{"formula": "Tl3PS4", "sg": "No. 62", "xc": "PBE+D3", "remark": "D3 may have made this false", "unit cell dimension a [Å]": 8.950, "b-axis lattice constant [Å]": 11.142, "c [Å]": 9.247, "experiment": "a = 8.733, b = 10.849, c = 8.959 Å (diffraction, on the paper's own axes)"}
{"formula": "L12 FeNi3", "sg": "Pm-3m", "xc": "BEEF-vdW", "unit cell dimension a [Å]": 3.570, "experiment": "a = 3.54 Å (L1_2)"}